Simulation summary

r2SCAN predicts that Sr3Ca3GeO8 (C2/m, monoclinic) has a D_calc of 4.209 g/cm³, an average nearest-neighbor distance of 2.213 Å, a cell parameter a of 9.702 Å, a cell parameter along the b axis of 9.721 Å, a c-axis lattice parameter of 6.813 Å and a ∠(a, c) of the conventional cell of 134.2 deg. HSE06 gives WVN (C2/m, monoclinic) (remark: doubtful: it includes the strain energy of another functional's geometry) an enthalpy of formation of -0.49 eV atom⁻¹. PBEsol gives MgZn3O4 (P-4m2) a theoretical minimum vertical band gap of 1.130 eV. In the lab, Mg0.25Zn0.75O (alloy, wurtzite, P63mc) shows a band gap of 3.8 eV (film, 300 K, optical absorption). r2SCAN+SOC gives CdPbS2 (P4/mmm, tetragonal) an electronic density of states near the Fermi level (within about 0.4 eV) of 0.119 states/eV per atom and an energy relative to the composition-weighted average of PbS and CdS in their Fm-3m forms of 80.39 meV per atom. SevenNet-0 (machine-learned potential) predicts that Cu2Al2SeS3 (C2) has a bulk modulus of 73 GPa. HSE06 predicts that Ti2TaIr (P42/mmc, tetragonal) has a volume per atom of 16.0 Å^3/atom. rev-vdW-DF2 predicts that TaW (Pmm2, orthorhombic) (remark: doubtful: it includes the strain energy of another functional's geometry) has an enthalpy of formation of 0.07 eV atom⁻¹. revPBE0 predicts that LaAuO2 (R-3m, rhombohedral) (remark: without LO-TO splitting) has a highest Γ-point phonon frequency of 631 1/cm. PBEsol gives MnSn (P213, cubic) a volume per atom of 16.4 Å^3/atom. PBEsol gives chalcopyrite CuAlSe2 a Hill shear modulus of 29.48 GPa, a modulus of elasticity (Hill average) of 77.98 GPa, a stiffness matrix element C11 of 97.89 GPa, a stiffness matrix element C12 of 59.69 GPa, a stiffness matrix element C13 of 61.61 GPa and a stiffness matrix element C33 of 98.45 GPa. r2SCAN predicts that Sn3HfO8 (P-4m2) (at 2.5 GPa) (remark: without LO-TO splitting) has a highest Γ-point phonon frequency of 777 1/cm. PBEsol predicts that CdZrZn2 (P4/mmm, tetragonal) has a stiffness matrix element C13 of 82.43 GPa, a stiffness matrix element C33 of 112.5 GPa, a stiffness matrix element C44 of 69.71 GPa, a direction-averaged ωp of 5.532 eV, an intraband plasma energy for polarisation parallel to the basal plane of 5.683 eV and a c-axis unscreened plasma energy of 5.217 eV. r2SCAN gives IrNiCu (I4mm, tetragonal) a volume per atom of 12.2 Å^3/atom. PBEsol gives Ba2LuPO6 (Fm-3m, cubic) an enthalpy of formation of -2.89 eV atom⁻¹. PET-OMat-S (machine-learned potential) gives BaTaP2 (R-3m) a Hill shear modulus of 50.86 GPa, a modulus of elasticity (Hill average) of 126.9 GPa, a stiffness matrix element C11 of 140.9 GPa, a stiffness matrix element C12 of 35.99 GPa, a stiffness matrix element C13 of 63.28 GPa and a stiffness matrix element C33 of 153.6 GPa. HISS+SOC predicts that Li5Pd (P-62m, hexagonal) has a theoretical band gap Eg of 0.00 eV. evGW@r2SCAN gives LiNbO2 (P63/mmc, hexagonal) (ε_[11-20] = -3%, uniaxial) a theoretical band gap Eg of 2.55 eV. PBEsol gives fluorite-type SrBr2 a theoretical band gap Eg of 4.11 eV. HSE06 predicts that Co3N (P6322, hexagonal) (ε_[0001] = +0.75%, uniaxial) has an electronic density of states near the Fermi level (within about 0.2 eV) of 0.237 states/eV per atom, a spin polarization near the Fermi level of -85.12 % and a largest local magnetic moment (spin contribution) of 2.145 μB. SCAN0 gives AgCuHgSiSe4 (I-4, tetragonal) a theoretical minimum vertical band gap of 1.733 eV. HSE06 gives HfTaAl4 (F-43m, cubic) a Poisson's ratio (Hill) of 0.219, an aggregate compressional wave velocity VP of 5.838 km s⁻¹, a transverse elastic wave velocity in the polycrystal of 3.500 km s⁻¹ and a θD from the mean sound velocity of 454.3 K. vdW-DF-cx predicts that BaSr2Ga4O9 (R32, rhombohedral) (at the lattice parameters of BaSr2In4O9) has a theoretical minimum vertical band gap of 0.790 eV. r2SCAN predicts that ZnPbP2 (I-42d, tetragonal) ((001) biaxial strain, ε = +3%) (remark: without LO-TO splitting) has a highest Γ-point phonon frequency of 317 1/cm. PBEsol predicts that HfGe2 (Cmcm, orthorhombic) (ε_[001] = -1%, uniaxial) has an electronic density of states near the Fermi level (within about 0.2 eV) of 0.268 states/eV per atom, a strain energy of 0.909 meV per atom and an axial stress under uniaxial loading (tensile positive) of -1.717 GPa.